HfZr₂O₆ (P-3m1, No. 164) (4 GPa) was studied in GGA-PBE, where its lattice parameter a equals 3.592 Å, its cell length c equals 8.802 Å, its density ρ equals 7.713 g/cm3, its mean NN distance equals 2.196 Å, its shortest Zr–neighbor distance in the first coordination shell equals 2.201 Å and its longest Zr bond length in the first coordination shell equals 2.209 Å.
HgZnS2 (P3m1) was studied in r²SCAN, where its lattice parameter a equals 3.972 Å, its cell length c equals 33.19 Å, its density ρ equals 6.044 g/cm3, its mean NN distance equals 2.406 Å, its shortest Hg–neighbor distance in the first coordination shell equals 2.510 Å and its longest Hg bond length in the first coordination shell equals 2.542 Å.
In₂GaAl₃N₆ (Cm, No. 8) (-2.4% equibiaxial strain in (001)) was studied in GGA-PBE, where its lattice parameter a equals 11.85 Å, its lattice parameter b equals 3.194 Å, its cell length c equals 7.903 Å, its density ρ equals 5.317 g/cm3, its mean NN distance equals 1.935 Å and its shortest Ga–neighbor distance in the first coordination shell equals 1.953 Å.
Within GGA-PBEsol, Mg₂GaAl₃O₈ (Cm, No. 8) (+1.5% strain applied along the [010] axis) is found to have a lattice parameter a of 16.85 Å, a lattice parameter b of 3.160 Å, a cell length c of 5.346 Å, a density ρ of 3.843 g/cm3, a mean NN distance of 1.903 Å and a shortest Al–neighbor distance in the first coordination shell of 1.762 Å.
Within PBE+U, Gd₈CoHg₃ (P6₃mc, No. 186) is found to have a lattice parameter a of 10.33 Å and a cell length c of 7.215 Å.
Within r²SCAN, C54 titanium disilicide (Fddd, No. 70) (2.5 GPa) is found to have a lattice parameter a of 4.757 Å, a lattice parameter b of 8.182 Å, a cell length c of 8.483 Å, a density ρ of 4.186 g/cm3, a mean NN distance of 2.517 Å and a shortest Ti–neighbor distance in the first coordination shell of 2.534 Å. Experiment gives TiSi2 (Fddd) a = 4.8, b = 8.27, c = 8.55 Å (quoted from Rosenkranz and Frommeyer, on the paper's own axes). Experiment gives TiSi2 (Fddd) at ambient pressure a density of 4.07 g/cm³.
VIr₃B₄ (P6₃/m, No. 176) was studied in GGA-PBE, where its lattice parameter a equals 7.455 Å and its cell length c equals 3.490 Å.
Within GGA-PBEsol, wurtzite magnesium monoxide (P6₃mc, No. 186) is found to have a lattice parameter a of 3.301 Å, a cell length c of 5.014 Å, a density ρ of 2.829 g/cm3, a mean NN distance of 1.974 Å and a shortest Mg nearest-neighbor distance of 1.974 Å. As measured, MgO (periclase, Fm-3m) has a density of 3581 kg/m³ (X-ray density).
Within GGA-PBEsol, TaAl (P4/mmm, No. 123) (-1% strain applied along the [001] axis) is found to have a lattice parameter a of 2.811 Å, a cell length c of 4.129 Å, a density ρ of 10.58 g/cm3, a mean NN distance of 2.811 Å, a shortest Ta–neighbor distance in the first coordination shell of 2.811 Å and a longest Ta bond length in the first coordination shell of 2.866 Å.
Within r²SCAN, titanium orthosilicate (P-3m1, No. 164) is found to have a lattice parameter a of 5.424 Å, a cell length c of 9.501 Å, a density ρ of 1.920 g/cm3, a mean NN distance of 1.686 Å, a shortest Ti–neighbor distance in the first coordination shell of 1.770 Å and a longest Ti bond length in the first coordination shell of 1.823 Å.
carborundum (P-6m2, No. 187) (+3.6% equibiaxial strain in (0001)) was studied in rev-vdW-DF2, where its lattice parameter a equals 3.209 Å, its cell length c equals 6.580 Å, its density ρ equals 2.270 g/cm3, its mean NN distance equals 1.853 Å, its shortest C–neighbor distance in the first coordination shell equals 1.853 Å and its longest C bond length in the first coordination shell equals 1.853 Å. In the lab, unstrained SiC (phase not stated) shows a density of 3.22 g/cm³ (true density).
ψ-Au₃In₂ was studied in GGA-PBE, where its lattice parameter a equals 4.696 Å, its cell length c equals 5.761 Å, its density ρ equals 12.38 g/cm3, its mean NN distance equals 2.835 Å, its shortest In–neighbor distance in the first coordination shell equals 2.812 Å and its longest In bond length in the first coordination shell equals 3.409 Å. When Au3In2 (P-3m1) is measured, a = 4.537, c = 5.659 Å (X-ray diffraction).